{"compound": "TaNbCN", "space_group": "P4/mmm", "system": "(100)-plane biaxial strain: +2.4%", "method": "r2SCAN meta-GGA", "near-Fermi-level density of states (DOS, window half-width ≈ 0.2 eV) [states/eV per atom]": 0.391, "mean Fermi velocity ⟨v_F⟩ [10⁵ m/s]": 8.557, "elastic strain energy [meV per atom]": 22.85, "mean in-plane stress (negative in compression) [GPa]": 13.76}
{"compound": "ScTi6Mo", "space_group": "P-6m2", "method": "PET-OMAD-S (machine-learned potential)", "minimum optical phonon frequency ω_min at the Γ point (imaginary modes negative) [cm^-1]": 80.90}
{"compound": "KAsO3", "space_group": "Fd-3m", "system": "P = 4 GPa", "method": "PBE+D3(BJ)", "near-Fermi-level density of states (DOS, window half-width ≈ 0.4 eV) [states/eV per atom]": 0.042}
{"compound": "LaLuAl2O6", "space_group": "P4/mmm", "system": "at 2.5 GPa", "method": "r2SCAN meta-GGA", "electron effective mass [m₀]": 0.51}
{"compound": "elpasolite Cs2LiLaCl6", "system": "P = 2 GPa", "method": "PET-OMat-S (machine-learned potential)", "remark": "without LO-TO splitting", "highest-frequency Γ mode without LO–TO splitting [cm^-1]": 289}
{"compound": "CsPbClI2", "space_group": "Pmmm", "system": "P = 4 GPa", "method": "GGA-PBE", "electron effective mass [m₀]": 0.32}
{"compound": "Sn3STe2", "space_group": "P-3m1", "method": "PBE0", "remark": "doubtful: the step to a band edge, which was taken from another method's bands, may not hold here", "calculated direct gap E_g,dir [eV]": 0.356}
{"compound": "ordered Sn0.5Si0.5O2", "space_group": "C2", "system": "(010)-plane biaxial strain: +1.2%", "method": "mBJ", "calculated direct gap E_g,dir [eV]": 4.541}
{"compound": "HgZn3Se2Te2", "space_group": "P3m1", "method": "GGA-PBE", "formation energy per atom [eV/atom]": -0.42}
{"compound": "GeTeSe4", "space_group": "Cmmm", "method": "GGA-PBEsol", "near-Fermi-level density of states (DOS, window half-width ≈ 0.2 eV) [states/eV per atom]": 0.624}
{"compound": "PbCd5SeTe5", "space_group": "P3m1", "method": "MACE-MPA-0 (machine-learned potential)", "remark": "without LO-TO splitting", "highest-frequency Γ mode without LO–TO splitting [cm^-1]": 157}
{"compound": "BaMnSb2", "space_group": "I4/mmm", "method": "GGA-PBEsol", "unit cell dimension a [Å]": 4.379, "lattice parameter c [Å]": 24.07, "ρ [g/cc]": 6.271, "nearest-neighbor distance averaged over all atoms [Å]": 2.999, "min. Sb–1NN distance [Å]": 2.687, "first-shell Sb bond distance (max.) [Å]": 3.097, "measured": "a = 4.53, c = 24.34 Å (diffraction)"}
{"compound": "ordered InSe0.75S0.25", "space_group": "P3m1", "method": "DFT-LDA", "remark": "doubtful: the gap is so narrow that the bands may be inverted", "hole effective mass (harmonic mean over directions) [m₀]": 0.088}
{"compound": "WPCl", "system": "freestanding sheet", "method": "GGA-PBEsol", "remark": "doubtful", "ionization potential (IP) [eV]": 6.40}
{"compound": "HgInGaTe4", "space_group": "Aem2", "method": "optB88-vdW", "calculated band-gap energy [eV]": 0.21}
{"compound": "NaLaZr2O6", "space_group": "Cm", "method": "MACE-MPA-0+D3(BJ) (machine-learned potential)", "remark": "without LO-TO splitting", "highest-frequency Γ mode without LO–TO splitting [cm^-1]": 793}
{"compound": "alpha-SnO", "space_group": "P4/nmm", "method": "r2SCAN meta-GGA", "remark": "doubtful: it includes the strain energy of another functional's geometry", "formation energy per atom [eV/atom]": -1.39, "measured": "formation enthalpy = -285.8 kJ/mol, or -1.481 eV/atom (romarchite)"}
{"compound": "Co3Fe", "space_group": "P4/mmm", "method": "GGA-PBE", "remark": "not the ground state", "V/N [A^3/atom]": 10.9}
{"compound": "rock-salt CdO", "method": "GGA-PBE", "longitudinal wave speed c_L in a polycrystal [km s⁻¹]": 4.846, "transverse sound velocity v_t of the polycrystalline aggregate [km s⁻¹]": 2.353, "Debye temperature (elastic) [K]": 330.7, "measured": "Debye temperature = 255 K (NaCl structure, diffraction, neutral-atom scattering factors, X-ray Debye-Waller factors)"}
{"compound": "PbSiSb2", "space_group": "R3m", "system": "P = 2 GPa", "method": "DFT-LDA", "V/N [A^3/atom]": 27.7}
{"compound": "ScTaO4", "space_group": "P2_1", "system": "(100)-plane biaxial strain: +4.5%", "method": "DFT-LDA", "electron effective mass [m₀]": 1.44}
{"compound": "AgGaTe2", "space_group": "I4/mcm", "method": "GGA-PBEsol", "near-Fermi-level density of states (DOS, window half-width ≈ 0.4 eV) [states/eV per atom]": 0.289}
{"compound": "Ti2NbTaSi4", "space_group": "Pmmm", "system": "-1.6% biaxial strain in the (010) plane", "method": "GGA-PBE", "first-shell Si bond distance (max.) [Å]": 2.993, "strain along the (010) plane normal [%]": 1.369}
{"compound": "Pb3ZrTi2O9", "space_group": "Pmm2", "system": "(001)-plane biaxial strain: +1%", "method": "GGA-PBEsol", "first-shell Ti bond distance (max.) [Å]": 2.028, "strain along the (001) plane normal [%]": -1.724}
{"compound": "rutile SnO2", "space_group": "P42/mnm", "method": "GGA-PBE", "V/N [A^3/atom]": 12.8, "measured": "volume = 11.92 Å³/atom (diffraction)"}
{"compound": "WO3", "space_group": "P4/nmm", "method": "r2SCAN meta-GGA", "minimum optical phonon frequency ω_min at the Γ point (imaginary modes negative) [cm^-1]": -156.0}
{"compound": "ScSbSeTe2", "system": "sheet", "method": "GGA-PBE", "remark": "doubtful", "EA [eV]": 4.97}
{"compound": "Sr2AsNbO6", "space_group": "P4/mmm", "method": "SevenNet-l3i5 (machine-learned potential)", "remark": "without LO-TO splitting", "highest-frequency Γ mode without LO–TO splitting [cm^-1]": 601}
{"compound": "Cd2Hg2S3Se", "space_group": "Pmm2", "method": "DFT-LDA", "ρ [g/cc]": 6.588, "nearest-neighbor distance averaged over all atoms [Å]": 2.527, "unit cell dimension a [Å]": 4.149, "unit-cell parameter b [Å]": 4.155, "lattice parameter c [Å]": 11.72, "mean distance d_avg of the 4 nearest atoms from the Hg site [Å]": 2.552}
{"compound": "ordered Zr0.5Hf0.5Si", "space_group": "Pmmm", "method": "PET-OMAD-S (machine-learned potential)", "minimum optical phonon frequency ω_min at the Γ point (imaginary modes negative) [cm^-1]": 107.1}
{"compound": "gamma-Sn3N4", "system": "P = 12 GPa", "method": "DFT-LDA", "electron effective mass [m₀]": 0.16}
{"compound": "Ca2BiNbO6", "space_group": "Amm2", "method": "r2SCAN meta-GGA", "ρ [g/cc]": 3.778, "nearest-neighbor distance averaged over all atoms [Å]": 2.001, "unit cell dimension a [Å]": 7.421, "unit-cell parameter b [Å]": 5.958, "lattice parameter c [Å]": 9.505, "mean distance d_avg of the 11 nearest atoms from the Ca site [Å]": 3.113}